First-principles data

According to HSE06 hybrid DFT, wurtzite InP [P63mc] has a theoretical minimum direct energy gap of 1.533 eV. Measurements on InP (P63mc) find a band gap of 1.42 eV (nanostructure, 300 K, photoluminescence).
At the HSE06 hybrid DFT level, InScO3 [R3c] shows a theoretical minimum direct energy gap of 4.185 eV.
According to PBE0@PBE, WMoS3Te [P3m1] (+0.75% shear strain between [1-100] and [0001]) has a theoretical minimum direct energy gap of 2.472 eV.
According to DFT (PBEsol), HfNbO6Sr2 [#123] has an incompressibility of 179 GPa.
According to PBE+U, Ca2YFe3O8 [P4/mmm] has a net magnetization of 0.0 μB per atom.
At the DFT (PBEsol) level, O6SnSr2Zr [#87] (remark: without LO-TO splitting) shows a highest Γ-point phonon frequency of 778 1/cm.
According to DFT (PBEsol), a sheet of ZrMoSe4 (remark: doubtful) has a DOS within ~0.2 eV of EF of 0.615 states/eV per atom.
At the MACE-MPA-0 (machine-learned potential) level, Co10B4CTe [I422] (-3% biaxial strain in the (001) plane, other dimensions held) shows a ΔE vs. the undeformed cell of 31.24 meV/atom and a mean biaxial stress (tension positive) of -19.63 GPa.